Compound & Symmetry & Case & Theory & Volume [Å³/atom] & lab value \\
\hline
tetragonal In$_3$BP$_4$ & P-4m2 & - & r2SCAN & 22 & - \\
rhombohedral Pb$_3$Zn$_2$S$_3$Se$_2$ & R-3m & - & r2SCAN+SOC & 23 & - \\
tetragonal ZnNb$_2$Ta$_3$ & P4/mmm & - & SevenNet-l3i5 (machine-learned potential) & 18 & - \\
alpha-As$_2$Te$_3$ & C2/m & - & SCAN+rVV10 & 29 & volume 28.47 Å³/atom (diffraction) \\
TlAgCd2F4Cl2 & I4mm & at 1 GPa & LDA & 18 & - \\
tetragonal Ba$_2$H$_2$BrI & P4mm & - & PET-MAD-S 1.6+D3(BJ) (machine-learned potential) & 27 & - \\
cubic AlZnMgBa & F-43m & at 1.5 GPa & MS-B86bl & 25 & - \\
cubic PtSi$_2$ & Fm-3m & - & SOGGA & 16 & - \\